First-principles data

formula  symmetry  system  theory  volume per atom [Å³/atom]  experimental value
Cu2CoSiS4  I-42m  -0.8% biaxial strain in the (001) plane  DFT (PBEsol)  16.7  unstrained Cu2CoSiS4 (I-42m): volume 17.87 Å³/atom (diffraction)